Calculated properties

When In0.5Al0.5P (alloy, F-43m) is measured, the smallest direct gap is 2.61 eV (film, 6e+17 carriers per cm³, p-type cladding layer in laser structure, photoreflectance).
Task: estimate the rVV10 result for ordered In0.5Al0.5P (space group No. 122) ((001) plane strained biaxially by +1.5%).
Answer: calculated band gap 1.31 eV

Q: What does GGA-PBEsol give for NiAs-type titanium monosulfide (-1.2% [1-100] uniaxial strain)?
A: The lowest optical phonon at the zone centre (negative if imaginary) is 254.8 cm⁻¹.

Q: What does HSE03 give for CaMgPH (space group No. 166) ((11-20) plane strained biaxially by -1%)?
A: The calculated smallest direct gap is 2.921 eV, the energy relative to the unstrained cell is 1.264 meV/atom and the mean in-plane stress, positive in tension is -1.111 GPa.

Task: estimate the r²SCAN result for MgSe2 (space group Pnnm).
Answer: calculated band gap 1.49 eV

Task: estimate the DFT-LDA result for GeBi2Te4 (space group No. 160).
Answer: bulk modulus 35 GPa

Q: What does HSE give for ZrTiRh (space group No. 129)?
A: The lowest optical phonon at the zone centre (negative if imaginary) is 93.80 cm⁻¹.

Q: What does r²SCAN+D4 give for Cd3SeSTe (space group No. 20)?
A: The calculated band gap is 1.00 eV.

Task: estimate the r²SCAN result for ordered PbSe0.2Te0.8 (space group No. 12) ((010) plane strained biaxially by +3%, remaining dimensions unchanged).
Answer: energy relative to the unstrained cell 18.00 meV/atom and mean in-plane stress, positive in tension 2.654 GPa

Task: estimate the BEEF-vdW result for SnGe5N8 (space group F-43m) (+1.6% biaxial strain in the (001) plane).
Answer: volume 11.1 Å³/atom

Task: estimate the r²SCAN+SOC result for CoZn (space group Pm-3m).
Answer: density of states within about 0.2 eV of the Fermi level 1.564 states/eV per atom and largest orbital moment on one atom, in size 0.094 μB

Task: estimate the DFT-LDA result for Cd2AgZn (space group Pm).
Answer: volume 17.0 Å³/atom

Q: What does HSE give for MgRh2Si (space group No. 225)?
A: The density of states within about 0.2 eV of the Fermi level is 0.175 states/eV per atom and the mean Fermi velocity is 7.190 10⁵ m/s.

Q: What does GGA-PBEsol give for Ba2SrIn3Sn3H3 (space group No. 146)?
A: The calculated band gap is 0.48 eV.

Q: What does r²SCAN give for BeAl2Te3Se (space group No. 1)?
A: The volume is 27.5 Å³/atom.

Task: estimate the GGA-PBEsol result for MgPt6Sn (space group P4/mmm).
Answer: bulk modulus 223 GPa

Q: What does DFT-LDA give for MAX-phase Zr2InN (remark: without LO-TO splitting)?
A: The top optical phonon is 543 cm-1.

Q: What does r²SCAN give for Sc4P3S (space group No. 65)?
A: The density is 3.417 g/cm³, the mean distance to the nearest neighbour is 2.632 Å, the lattice constant a is 7.490 Å, the lattice constant b is 10.58 Å, the lattice constant c is 3.740 Å and the mean distance from the P site to its 6 nearest neighbours is 2.637 Å.

Task: estimate the MACE-MPA-0 (machine-learned potential) result for SrW2Si2C (space group P4/mmm) (remark: without LO-TO splitting).
Answer: top optical phonon 493 cm-1

Q: What does MACE-MPA-0 (machine-learned potential) give for KB3S5 (space group No. 1) (+1.2% [010] uniaxial strain)?
A: The lowest optical phonon at the zone centre (negative if imaginary) is 65.40 cm⁻¹.

Q: What does MS2 give for Nb2Pd (space group No. 140) ((001) plane strained biaxially by -1.6%)?
A: The density of states within about 0.2 eV of the Fermi level is 1.094 states/eV per atom.

Experimentally, GaN (P63mc) at ambient pressure has a volume of 11.52 Å³/atom (diffraction).
Task: estimate the GGA-PBEsol result for zinc-blende GaN (space group F-43m) (at 8 GPa).
Answer: volume 10.9 Å³/atom

As measured, BeSe (adamantine, F-43m) has a band gap of 4.3 eV (300 K).
Q: What does vdW-DF3-opt2 give for wurtzite beryllium selenide?
A: The calculated band gap is 3.23 eV.

Task: estimate the GGA-PBEsol result for RbHgAlF6 (space group P312) (remark: doubtful).
Answer: hole mass (harmonic mean over directions) 5.705 m_e

Q: What does HSE give for LaThN2I (space group No. 11) (P = 1 GPa)?
A: The lattice constant a is 7.462 Å, the lattice constant b is 4.273 Å, the lattice constant c is 8.297 Å, the density is 6.862 g/cm³, the mean distance to the nearest neighbour is 2.539 Å and the shortest distance from La to its first shell of neighbours is 2.385 Å.

Task: estimate the r²SCAN result for MgLi2SnSe3Te (space group No. 8).
Answer: lowest optical phonon at the zone centre (negative if imaginary) 60.50 cm⁻¹

In experiments on unstrained InSe (rhombohedral, R3m), the smallest direct gap is 1.35 eV.
Q: What does r²SCAN+D3(BJ) give for indium monoselenide (space group No. 12) (-3% [001] uniaxial strain) (remark: doubtful: it relaxed to a cell whose proportions differ from the given one's by over 8%)?
A: The calculated smallest direct gap is 1.506 eV.

Task: estimate the rVV10 result for Hg3SbAs2P3 (space group No. 157).
Answer: energy of formation 0.08 eV/atom

Q: What does HSE give for TiNbCAs (space group No. 187)?
A: The density of states within about 0.2 eV of the Fermi level is 0.216 states/eV per atom.

Q: What does DFT-LDA give for TiCuPtAl (space group No. 216) (remark: doubtful: it includes the strain energy of another functional's geometry)?
A: The energy of formation is -0.72 eV/atom.

Task: estimate the GGA-PBEsol result for HgIn4Sb4S (space group No. 160) (+1% [1-100] uniaxial strain).
Answer: energy relative to the unstrained cell 0.445 meV/atom and uniaxial stress, positive in tension 0.469 GPa

Task: estimate the GGA-PBEsol result for K2GeBr4 (space group No. 12) ((001) plane strained biaxially by +0.5%).
Answer: energy relative to the unstrained cell 0.140 meV/atom and mean in-plane stress, positive in tension 0.143 GPa

As measured, unstrained CuO (monoclinic (tenorite), C2/c) has a highest zone-centre phonon of 625 cm⁻¹ (powder, 300 K, Raman spectroscopy).
Q: What does r²SCAN give for cupric oxide (space group No. 131) ((100) plane strained biaxially by +1.5%) (remark: without LO-TO splitting)?
A: The top optical phonon is 509 cm-1.